Benchmark for LiCuP3O9 (P-1)

Volume
- calculated, r2SCAN+U: 12.04 Å³/atom
- calculated, r2SCAN: 12.05 Å³/atom
- measured: 11.98 Å³/atom (diffraction)